Calculated properties

Within DFT (r2SCAN), Bi2CuFeO6 [R3, rhombohedral] (remark: not the ground state; doubtful) is found to have a magnetic moment of 0.30 Bohr magnetons per atom.
RbKS [Pnma] was studied in hybrid DFT (HSE06) (remark: doubtful: it includes the strain energy of another functional's geometry), where its formation energy from the elements equals -1.10 eV atom⁻¹.
InCo2MnN [P4/mmm, tetragonal] (uniaxial strain ε = -1.6% along [001]) was studied in DFT (PBEsol), where its mean density of states in a window of roughly ±0.2 eV centred on EF equals 1.169 states/eV per atom, its spin polarization near the Fermi level equals -23.66 %, its maximum spin magnetic moment on a single atom equals 1.661 μ_B, its magnetocrystalline anisotropy energy (MAE, easy axis positive) equals 0.019 meV per atom, its magnetocrystalline anisotropy energy density (positive for an easy axis) equals 0.275 MJ/m³ and its orbital moment of the most magnetic element equals 0.039 μ_B.
Within DFT (r2SCAN), LaHfPO6 [P312] (on the lattice of LaHfSbO6) is found to have a mh* (harmonic average over directions) of 3.696 mₑ, a G_VRH of 43.63 GPa, a Young's modulus (Voigt–Reuss–Hill average) of 111.9 GPa, a second-order elastic constant C11 of 198.6 GPa and a second-order elastic constant C12 of 93.15 GPa.
C13H10N4O5 [C2] (+3% biaxial strain in the (010) plane) was studied in r²SCAN+D3(BJ)-ATM, where its cell volume per atom equals 10.0 A^3/atom. In the lab, unstrained C13H10N4O5 (C2) shows a volume of 9.89 Å³/atom (120 K, diffraction).
Within SevenNet-0 (machine-learned potential), Co5Y2P2 [P4/mmm, tetragonal] (biaxial ε∥ = +3%, (001) plane) is found to have a ΔE vs. the undeformed cell of -5.196 meV per atom and an average in-plane stress (tensile positive) of -0.623 GPa.
Within hybrid DFT (HSE06), Li8Ge [I4/mmm, tetragonal] is found to have a mean density of states in a window of roughly ±0.2 eV centred on EF of 0.248 states/eV per atom.
Within rSCAN, InGa2AlSb4 [Ama2] (remark: doubtful: it includes the strain energy of another functional's geometry) is found to have a formation energy from the elements of -0.24 eV atom⁻¹.
C34H26 [P-1] (at 1 GPa) was studied in DFT (LDA), where its calculated minimum direct band gap equals 1.775 eV.
Within BEEF-vdW, SrSb4O6Br2 [I4/mmm, tetragonal] is found to have a formation energy from the elements of -1.51 eV atom⁻¹.
TiRhPtCu [Pmmm] (at 6 GPa) was studied in r²SCAN+D3(BJ)-ATM, where its mean density of states in a window of roughly ±0.2 eV centred on EF equals 0.190 states/eV per atom and its average vF equals 4.405 10⁵ m/s.
CuRuTi [Cmcm, orthorhombic] was studied in MS-PBEl, where its mean density of states in a window of roughly ±0.2 eV centred on EF equals 0.572 states/eV per atom.
Y3IrZn2 [P4/mmm] was studied in MACE-MPA-0 (machine-learned potential) (remark: without LO-TO splitting), where its highest optical phonon frequency at Γ equals 165 cm⁻¹.
Within DFT (r2SCAN), Ni3Pd3GeSi5 [P4mm, tetragonal] (uniaxial strain ε = -2.4% along [110]) is found to have a mean density of states in a window of roughly ±0.4 eV centred on EF of 0.282 states/eV per atom, a ΔE vs. the undeformed cell of 5.988 meV per atom and a uniaxial normal stress (compression negative) of -6.040 GPa.
PbB2Te4 [I422, tetragonal] was studied in WC, where its formation energy from the elements equals 0.12 eV atom⁻¹.
Ti3S3Se2Te [P3m1] was studied in rev-vdW-DF2, where its mean density of states in a window of roughly ±0.2 eV centred on EF equals 0.355 states/eV per atom.